Crystal  Space group  Case  expt.  Functional  Result
trigonal Ni4In3Sn2Sb  P3m1, #156  -3.6% biaxial (0001) strain at constant perpendicular cell length  -  r²SCAN  computed Eg 0.00 eV
cubic tantalum(IV) oxide  Fm-3m, #225  -  TaO2 (I41/a): volume 11.31 Å³/atom (diffraction)  r²SCAN  volume 10.2 Å³/atom